Ge₈Si₃Sn (#5)
functional: r2SCANh
theoretical largest energy gap near the Fermi level: 0.880 eV
theoretical energy gap between occupied and unoccupied states: 0.880 eV

AgAl₃As₂Se₂ (#115), S at the Se position (SSe), 1 out of 8
functional: HSE12
theoretical largest energy gap near the Fermi level: 2.391 eV
theoretical energy gap between occupied and unoccupied states: 2.391 eV

chalcopyrite CuGaSe₂ (#122), Tl at the Ga position (TlGa), 10% Tl substitution
functional: N12-SX
theoretical largest energy gap near the Fermi level: 1.144 eV
theoretical energy gap between occupied and unoccupied states: 1.144 eV
measured: undoped CuGaSe2 (I-42d): band gap = 1.68 eV (bulk)

AgPd₃S₄ (#84), neutral S self-interstitial (Sᵢ), supercell of 32 atoms
functional: B1WC
remark: doubtful
theoretical largest energy gap near the Fermi level: 0.273 eV
theoretical energy gap between occupied and unoccupied states: 0.000 eV

Ag3PS4 (Pmn21)
functional: r2SCAN-L
theoretical largest energy gap near the Fermi level: 1.350 eV
theoretical energy gap between occupied and unoccupied states: 1.350 eV
measured: band gap = 2.43 eV (powder, diffuse reflectance)

S₄TaTl₃ (#217), Mo at the Ta position (MoTa), 1 out of 4
functional: DFT-LDA
theoretical largest energy gap near the Fermi level: 2.004 eV
theoretical energy gap between occupied and unoccupied states: 0.000 eV
measured: undoped S4TaTl3 (I-43m): optical gap = 2.6 eV (optical transmittance edge)

Ga₂In₃N₆Sc (#156)
functional: HSE06 hybrid DFT
theoretical largest energy gap near the Fermi level: 1.752 eV
theoretical energy gap between occupied and unoccupied states: 1.752 eV

CaO₄Sc₂ (#63), Y at the Ca position (YCa), 1 out of 6
functional: DFT (PBEsol)
theoretical largest energy gap near the Fermi level: 2.636 eV
theoretical energy gap between occupied and unoccupied states: 0.000 eV

Mg₂O₄Si (#227), Cd at the Si position (CdSi), 25% Cd substitution
functional: PBEsol+D3(BJ)
remark: doubtful: the cells may differ in a second way, such as a distortion that only some of them made, so their differences needn't come from the stated change
theoretical largest energy gap near the Fermi level: 3.179 eV
theoretical energy gap between occupied and unoccupied states: 0.121 eV
measured: undoped Mg2O4Si (forsterite, Pnma): optical gap = 7.5 eV (single crystal, onset of absorption, possibly excitonic, band gap may be higher, optical transmission)

1T-S₂Ti, Ce at the Ti position (CeTi), 1 out of 9
functional: r2SCAN+rVV10
theoretical largest energy gap near the Fermi level: 0.548 eV
theoretical energy gap between occupied and unoccupied states: 0.548 eV
measured: undoped S2Ti (1T, P-3m1): band gap = 0.17 eV

Ba₂O₄Ti (#14), Fe at the Ti position (FeTi), 1 out of 4
functional: DD-PBE0
theoretical largest energy gap near the Fermi level: 3.478 eV
theoretical energy gap between occupied and unoccupied states: 3.478 eV
total magnetic moment per cell: 4 Bohr magnetons
max. atomic spin moment ms: 3.112 Bohr magnetons

Br₆Li₃Lu (#5), neutral Lu vacancy (VLu), supercell of 50 atoms
functional: HSE06 hybrid DFT
theoretical largest energy gap near the Fermi level: 3.540 eV
theoretical energy gap between occupied and unoccupied states: 0.225 eV
total magnetic moment per cell: 1 Bohr magnetons
max. atomic spin moment ms: 0.201 Bohr magnetons

α-cristobalite GeO₂ (#92), Sc at the Ge position (ScGe), 1 out of 8
functional: DD-r2SCANH
remark: doubtful
theoretical largest energy gap near the Fermi level: 4.105 eV
measured: undoped GeO2 (rutile, P42/mnm): band gap = 4.68 eV

CaO₄Sn₂ (#74)
functional: SCAN+rVV10
theoretical largest energy gap near the Fermi level: 1.817 eV
theoretical energy gap between occupied and unoccupied states: 1.817 eV

Fe₂O₇P₂ (#14)
functional: DFT (PBEsol)
theoretical largest energy gap near the Fermi level: 0.805 eV
theoretical energy gap between occupied and unoccupied states: 0.067 eV

Al₂Fe₂Ir₂TiZr (#115), Ru at the Fe position (RuFe), 1 out of 8
functional: evGW0@r2SCAN
theoretical largest energy gap near the Fermi level: 0.896 eV
theoretical energy gap between occupied and unoccupied states: 0.896 eV

ordered Mg₀.₇₅Cd₀.₂₅Te (#115)
functional: HSEsol
theoretical largest energy gap near the Fermi level: 2.718 eV
theoretical energy gap between occupied and unoccupied states: 2.718 eV
measured: Mg0.75Cd0.25Te (alloy, F-43m): band gap = 2.8 eV (film)

In₅N₂P₃ (#8), neutral P vacancy (VP) (site 3 of 3), supercell of 30 atoms
functional: r2SCAN+D3(BJ)-ATM
theoretical largest energy gap near the Fermi level: 0.461 eV
theoretical energy gap between occupied and unoccupied states: 0.000 eV

WMoS3Se, As substituting for S (site 2 of 3) in a sheet, 8.33% As
functional: MS1
theoretical largest energy gap near the Fermi level: 1.499 eV
theoretical energy gap between occupied and unoccupied states: 0.000 eV

Al₇PSb₆ (#119)
functional: B3PW91
theoretical largest energy gap near the Fermi level: 1.841 eV
theoretical energy gap between occupied and unoccupied states: 1.841 eV

Ge₂Si₅ (#12), Al at the Si position (AlSi) (site 3 of 5), 1 out of 30
functional: r2SCAN meta-GGA
theoretical largest energy gap near the Fermi level: 0.670 eV
theoretical energy gap between occupied and unoccupied states: 0.000 eV

RbKAuAs (Ama2)
functional: HSE06 hybrid DFT
theoretical largest energy gap near the Fermi level: 1.589 eV
theoretical energy gap between occupied and unoccupied states: 1.589 eV

Ag₂CaF₈Ge (#65), neutral antisite Ge on the Ag sublattice (GeAg), supercell of 24 atoms
functional: r2SCAN meta-GGA
theoretical largest energy gap near the Fermi level: 1.297 eV
theoretical energy gap between occupied and unoccupied states: 0.515 eV

Mg₃O₈Sc₂Si (#8), Bi at the Mg position (BiMg) (site 1 of 3), 1 out of 6
functional: HSE06 hybrid DFT
theoretical largest energy gap near the Fermi level: 2.791 eV
theoretical energy gap between occupied and unoccupied states: 1.516 eV
total magnetic moment per cell: 1 Bohr magnetons
max. atomic spin moment ms: 0.142 Bohr magnetons

ClIRb (#2), Ca at the Rb position (CaRb), 1 out of 10
functional: HSE06 hybrid DFT
remark: doubtful
theoretical largest energy gap near the Fermi level: 1.569 eV

As₂Se₃ (#12)
functional: HSE06 hybrid DFT
theoretical largest energy gap near the Fermi level: 1.085 eV
theoretical energy gap between occupied and unoccupied states: 1.085 eV
measured: As2Se3 (amorphous): optical gap = 1.76 eV (300 K, liquid quenched)

Bi2STeCl2 (P3m1), O substituting for Cl (site 1 of 2), 1 in 8
functional: mBEEF
remark: doubtful: the moment doesn't fit the electron count, so bands are partly filled on this k-mesh
theoretical largest energy gap near the Fermi level: 0.642 eV
theoretical energy gap between occupied and unoccupied states: 0.000 eV

AsAuS₄ (#2), Sb at the S position (SbS) (site 1 of 4), 1 out of 24
functional: OFR2
theoretical largest energy gap near the Fermi level: 0.688 eV
theoretical energy gap between occupied and unoccupied states: 0.000 eV

2H-ScCuO2 (P63/mmc), Mn substituting for Sc, 1 in 8
functional: HSE06 hybrid DFT
theoretical largest energy gap near the Fermi level: 1.863 eV
theoretical energy gap between occupied and unoccupied states: 1.479 eV
total magnetic moment per cell: 4 Bohr magnetons
max. atomic spin moment ms: 3.844 Bohr magnetons
measured: undoped ScCuO2 (phase not stated): optical gap = 3.3 eV

F₄Ge₂O (#9)
functional: r2SCANh
theoretical largest energy gap near the Fermi level: 5.101 eV
theoretical energy gap between occupied and unoccupied states: 5.101 eV

kesterite Cu₂GeS₄Zn, P at the Ge position (PGe), 1 out of 5
functional: HSE06 hybrid DFT
theoretical largest energy gap near the Fermi level: 0.823 eV
theoretical energy gap between occupied and unoccupied states: 0.536 eV
total magnetic moment per cell: 0.998 Bohr magnetons
max. atomic spin moment ms: 0.118 Bohr magnetons
measured: undoped Cu2GeS4Zn (I-4): band gap = 2.07 eV (300 K, optical transmission)

NiO₆Ta₂ (#136), Sn at the Ni position (SnNi), 1 out of 4
functional: HSE06 hybrid DFT
remark: doubtful: the moment doesn't fit the electron count, so bands are partly filled on this k-mesh
theoretical largest energy gap near the Fermi level: 3.273 eV
theoretical energy gap between occupied and unoccupied states: 0.000 eV
total magnetic moment per cell: 5 Bohr magnetons
max. atomic spin moment ms: 1.754 Bohr magnetons